Calculated properties

At the r²SCAN level, ZnScGaZrN4 (Pc) shows a computed E_g of 3.07 eV.
At the HSE06 level, monoclinic PbY2ZrO6 (C2) shows a computed E_g of 3.74 eV.
At the HSE06 level, tetragonal Li2AlBO4 (I-4) shows a computed E_g of 7.96 eV.
At the r2SCAN+rVV10 level, monoclinic BiSbSe4 (C2/m) shows a computed E_g of 1.00 eV.
At the HSE06 level, monoclinic Pb3CdZn2O6(OH)6 (P2_1/c) shows a computed E_g of 1.70 eV.
At the HSE06 level, CsCuHfS3 (Cmcm) shows a computed E_g of 1.67 eV. Measurements on it find a band gap of 1.7 eV (powder, diffuse reflectance).
At the r²SCAN level, rhombohedral LiTi(CN2)2 (R-3m) shows a computed E_g of 0.31 eV.
According to r2SCAN+U, Fe2Ga2VO8 (C2/m) has a computed E_g of 1.52 eV.
At the r²SCAN level, tetragonal GdBeC2 (P4_2/mbc) shows a computed E_g of 0.00 eV.
At the r²SCAN level, monoclinic Ca5Zr3Ge7TeO28 (Pm) shows a computed E_g of 3.17 eV.
According to HSE06, CuNiMoO5 (C2/c) has a computed E_g of 2.73 eV.
At the r²SCAN level, triclinic SrInRuO5 (P-1) shows a computed E_g of 1.21 eV.
According to HSE06, orthorhombic Ba2Si5N8 (Pmn2_1) has a computed E_g of 4.13 eV. Experiment gives Ba2Si5N8 (Pmn21) an optical gap of 4.0 eV (approximate, reflection spectra).
At the HSE06 level, Ti2Si2O7 (C2/m) shows a computed E_g of 3.16 eV.
According to HSE06, tetragonal ZnInGaS4 (I-4) has a computed E_g of 3.02 eV.
According to r²SCAN, hexagonal HfNbMn3Ge (P6_3mc) has a computed E_g of 0.00 eV.
At the an optimally tuned hybrid level, calcite (CaCO3) shows a computed E_g of 9.28 eV.
According to HSE06, tetragonal CuO (P4_2/mmc) has a computed E_g of 2.71 eV.
According to GW (G₀W₀@HSE06), cubic ZnTe (Im-3) (start: HSE06) has a computed E_g of 3.26 eV. Experiment gives ZnTe (F-43m) a band gap of 2.39 eV (2 K).
At the r2SCAN+U level, MnCrO2 (I-42d) shows a computed E_g of 0.98 eV.
At the r²SCAN level, rhombohedral MgAl2O4 (R3m) shows a computed E_g of 4.78 eV.
At the r²SCAN level, triclinic PtAu2ZrO5 (P-1) shows a computed E_g of 0.00 eV.
According to r²SCAN, rhombohedral NiPt (R-3m) has a computed E_g of 0.00 eV. As measured, Pt0.5Ni0.5 (alloy, disordered fcc, Fm-3m) has a band gap of 0 eV (a metal, no gap).
At the HSE06 level, hexagonal ScNb3O6 (P-62m) shows a computed E_g of 1.49 eV.